We ran GLLB-SC on TiSi3C4 (P-4m2) (remark: doubtful) and found that its effective mass of electrons is 0.39 m0.
We ran PET-OMAD-S (machine-learned potential) on LaIrAl5 (P4/mmm) and found that its V/N is 18.9 Å³/atom.
When ordered In0.8Al0.2P0.2Sb0.8 (R3m) is calculated with PET-OMat-S (machine-learned potential), the V/N is 33.2 Å³/atom.
When SrCaHgGe (I-4m2) is calculated with PBEsol, the highest Γ-point phonon frequency of the simulation cell is 174.2 1/cm and the ΔE_mix vs. Fm-3m Sr2HgGe and Fm-3m Ca2HgGe is 10.21 meV/atom.
When Ti3VCN (Imm2) is calculated with r²SCAN, the V/N is 12.4 Å³/atom.
When MgZrCuAg (F-43m) is calculated with PET-OMAD-S (machine-learned potential), the bulk modulus B is 99 GPa.
When ZrTiPdIn (P4mm) is calculated with HSE06 (remark: doubtful: it includes the strain energy of another functional's geometry), the E_f is -0.43 eV per atom.
When 15R-ZnS (R3m) (+4.5% biaxial strain in the (0001) plane) is calculated with PET-MAD-S 1.6 (machine-learned potential) (remark: doubtful: a label or description may not fit the structure that was computed), the direction-averaged lattice contribution to the thermal conductivity at 300 K is 16.14 W/m·K, the κph(300 K) perpendicular to the c axis is 17.00 W/m·K, the c-axis κ_lat at 300 K is 14.42 W/m·K and the isotropic average of the lattice thermal conductivity tensor at 300 K in the absence of isotopic disorder is 16.80 W/m·K. As measured, unstrained ZnS (phase not stated) has a thermal conductivity of 27 W/(m K) (polycrystal, CVD, multispectral grade) and a thermal conductivity of 26.5 W/(m K) (273 K). As measured, unstrained ZnS (wurtzite, P63mc) has a thermal conductivity of 27 W/(m K) (in the basal plane).
We ran r²SCAN on B4N2AsP (Pm) and found that its lattice parameter a is 4.818 angstrom, its unit-cell parameter b is 2.932 angstrom, its lattice constant c is 5.146 angstrom, its crystallographic density Dx is 4.046 g/cc, its mean nearest-neighbour distance is 1.694 angstrom and its ∠(a, c) of the conventional cell is 90.02 deg.
When ZrSnO4 (Cmmm) (at 8 GPa) is calculated with HSE06 (remark: without LO-TO splitting), the highest Γ-point phonon frequency is 818 1/cm.
When Cu2CrInO4 (C2/m) is calculated with PET-OMat-S (machine-learned potential) (remark: not the ground state), the V/N is 12.8 Å³/atom.
When ZnGeTeO6 (P312) is calculated with HSE06+BSE, the n_BSE(589 nm) is 2.009.
We ran HSE06 on AlB2-type TiB2 (uniaxial strain ε = -0.75% along [11-20]) and found that its V/N is 8.3 Å³/atom. In experiments on unstrained TiB2 (P6/mmm), the volume is 8.59 Å³/atom (diffraction).
We ran HSE06 on Ba2Rh2Zn (R-3m) (-1.6% biaxial strain parallel to (0001)) and found that its V/N is 32.6 Å³/atom.
We ran PBEsol on Gd3ZrO (P-4m2) (-4.5% strain along [001], no Poisson relaxation) and found that its magnetic moment per atom is 0.00 μB/atom.
When Al5C3N (P63mc) (+2% biaxial strain in the (0001) plane, other dimensions held) is calculated with r²SCAN, the mean nearest-neighbour distance is 1.941 angstrom, the minimum first-shell coordination distance d_min of Al is 1.846 angstrom and the distance from Al to its farthest first-shell neighbor is 2.127 angstrom.